Simulation summary

Formula & Space group & System & Functional & Remark & Result & experiment \\
\hline
LaY$_4$ & Cmmm & - & HSE06 & without LO-TO splitting & maximum zone-center phonon frequency (no LO-TO splitting) 168 cm-1 & - \\
Co$_3$Pd$_2$Pt$_3$ & P3m1 & - & EAM (force field) & - & elastic modulus C$_{44}$ 49.41 GPa; Poisson's ratio ν$_H$ in the Hill approximation 0.377; longitudinal wave speed c$_L$ in a polycrystal 4.442 km/s; polycrystalline transverse sound velocity 1.974 km/s; Debye temperature Θ$_D$ from the average sound velocity 279.4 K & - \\
CaInSbSe & R3m & - & SevenNet-l3i5 (machine-learned potential) & - & bulk elastic modulus 30 GPa & - \\
AuAgCl$_6$ & P312 & - & LDA & - & average volume per atom 21.5 Å³/atom & - \\
BaS & P63/mmc & - & BEEF-vdW & - & average volume per atom 33.2 Å³/atom & BaS (Fm-3m): volume 32.58 Å³/atom (diffraction) \\
Pb$_9$Sb$_8$S$_{21}$ & C2/c & +1.12% shear strain between [100] and [010] & PBEsol & - & wavenumber of the lowest-lying optical phonon at the Brillouin zone centre (negative if imaginary) 11.28 cm-1 & - \\
chalcopyrite CuGaS$_2$ & - & - & GLLB-SC & - & electron effective mass m* 0.18 m0 & electron mass 0.13 m_e (phase-shift-difference) \\
Mg$_2$Cu$_4$SiGeS$_6$Se$_2$ & Cm & at 5 GPa & OFR2 & - & directionally averaged hole effective mass (harmonic mean) 0.536 m0 & - \\
RbAuF$_6$ & R$\bar{3}$m & - & rSCAN & - & directionally averaged hole effective mass (harmonic mean) 4.365 m0 & - \\
CaGe2S3 & I4/mmm & on the lattice of CaSn2S3 & PBEsol & - & directionally averaged hole effective mass (harmonic mean) 0.165 m0 & - \\
ZrSeS & P$\bar{4}$m2 & - & GFN1-xTB (tight binding) & - & average volume per atom 25.4 Å³/atom & - \\
Fe5Si & P-3m1 & - & LDA & - & N(E) within ~0.2 eV of E$_F$ 1.052 states/eV per atom; spin polarisation near the Fermi level 16.47 %; largest local magnetic moment (spin contribution) 2.265 μB & - \\